First-principles data

With GLLB-SC, we obtain for Cd4Zn2Se2Te3S [#1] a calculated lowest direct band-gap energy E_dir of 1.453 eV.
With DFT (LDA), we obtain for Mo3SSe4Te [#8] a calculated lowest direct band-gap energy E_dir of 1.250 eV.
Calculations on ordered Cd0.75Zn0.25Se0.5Te0.5 [#38] with HISS yield a calculated lowest direct band-gap energy E_dir of 1.684 eV and a harmonic mean of the directional hole effective masses of 0.270 m_0.
Calculations on CdAl4P4S [#160] with DFT (LDA) yield a calculated lowest direct band-gap energy E_dir of 2.118 eV.
With MS0, we obtain for CaZn3S2Se2 [R3m] a calculated lowest direct band-gap energy E_dir of 1.665 eV.
With MGGAC, we obtain for YAgO2 [#194] (pressurized to 8 GPa) a calculated lowest direct band-gap energy E_dir of 3.388 eV.
Calculations on MgS [P3m1] with r2SCANh yield a calculated lowest direct band-gap energy E_dir of 4.708 eV.
With RS-DDH, we obtain for LuAlTa2O8 [#10] a calculated lowest direct band-gap energy E_dir of 4.437 eV.
With GW (G₀W₀@HSE06), we obtain for GaAl2P2As [#156] (pressurized to 0.5 GPa) a calculated lowest direct band-gap energy E_dir of 2.938 eV.
Calculations on Ge2Si3 [R-3m] with HSE12s+SOC yield a calculated lowest direct band-gap energy E_dir of 1.659 eV.
With HISS, we obtain for Ag2HgSnS4 [#121] (uniaxial strain ε = +1% along [001]) a calculated lowest direct band-gap energy E_dir of 1.558 eV, an E_strain of 0.260 meV/atom and a uniaxial tensile stress (negative in compression) of 0.343 GPa. As measured, unstrained Ag2HgSnS4 (wurtzite-stannite, Pmn21) has a band gap of 1.32 eV.
Calculations on Al2GeSe [#122] with DFT (r2SCAN) yield a calculated lowest direct band-gap energy E_dir of 1.729 eV.
Calculations on ordered BeMgSe1.5Te0.5 [#160] (uniaxial strain ε = +2% along [1-100]) with hybrid DFT (HSE06) yield a calculated lowest direct band-gap energy E_dir of 1.953 eV.
With evGW@r2SCAN, we obtain for MgAl2GeN4 [I-42m] a calculated lowest direct band-gap energy E_dir of 5.253 eV.
Calculations on Cu2ZnSnSe3Te [#8] ((001) in-plane biaxial strain of +2.4%, no out-of-plane cell relaxation) with HSEsol+SOC (remark: doubtful) yield a calculated lowest direct band-gap energy E_dir of 0.217 eV.
Calculations on SrNiF6 [#166] ((11-20) in-plane biaxial strain of -4.5%, no out-of-plane cell relaxation) with PBE0 yield a calculated lowest direct band-gap energy E_dir of 4.534 eV.
With DD-RSH-CAM, we obtain for ScInWO6 [#163] a calculated lowest direct band-gap energy E_dir of 5.336 eV.
Calculations on KLiO [Cmce] with DFT-PBEsol yield a calculated lowest direct band-gap energy E_dir of 2.601 eV.
With HSE06+D3, we obtain for SrO4Cl2 [#68] a calculated lowest direct band-gap energy E_dir of 4.451 eV.
With DFT (LDA), we obtain for AgIn2PS2 [I-4m2] a calculated lowest direct band-gap energy E_dir of 0.147 eV.
With r2SCAN0, we obtain for CaBi2ZrO6 [R3] (at 3 GPa) a calculated lowest direct band-gap energy E_dir of 5.395 eV.
With r2SCAN+rVV10, we obtain for Hf2N2O [#139] a calculated lowest direct band-gap energy E_dir of 2.702 eV.
With M11, we obtain for GaAl2Bi3 [#44] (lattice fixed to that of GaAl2Sb3) a calculated lowest direct band-gap energy E_dir of 3.685 eV.
Calculations on chalcopyrite CuGaSe2 (pressurized to 0.5 GPa) with hybrid DFT (HSE06) yield a calculated lowest direct band-gap energy E_dir of 1.395 eV. Measurements on CuGaSe2 (chalcopyrite, I-42d) at ambient pressure find a band gap of 1.7 eV.
With rVV10, we obtain for LaFClI [#160] a calculated lowest direct band-gap energy E_dir of 2.746 eV.
Calculations on SnSe2 [I-42d] (on the lattice of GeSe2) with DD-r2SCANH yield a calculated lowest direct band-gap energy E_dir of 2.310 eV. In the lab, unstrained SnSe2 (P-3m1) shows a smallest direct gap of 1.62 eV (optical measurement).
Calculations on LiIBr2 [#194] (uniaxial strain ε = -1% along [1-100]) with DFT (LDA) yield a calculated lowest direct band-gap energy E_dir of 0.477 eV.
Calculations on ordered Sc0.5In0.25Al0.25N [#166] ((0001) plane strained biaxially by +1.5%) with DFT (r2SCAN) yield a calculated lowest direct band-gap energy E_dir of 2.623 eV.
Calculations on Cd6HgTe7 [#160] with hybrid DFT (HSE06) yield a calculated lowest direct band-gap energy E_dir of 1.083 eV.
Calculations on Ca2ScTaO6 [#123] with hybrid DFT (HSE06) yield a calculated lowest direct band-gap energy E_dir of 4.542 eV.
With DFT (r2SCAN), we obtain for ordered Sn0.5Si0.5O2 [#88] a calculated lowest direct band-gap energy E_dir of 2.931 eV.
With HISS, we obtain for Rb2AgRhH6 [#164] a calculated lowest direct band-gap energy E_dir of 3.768 eV.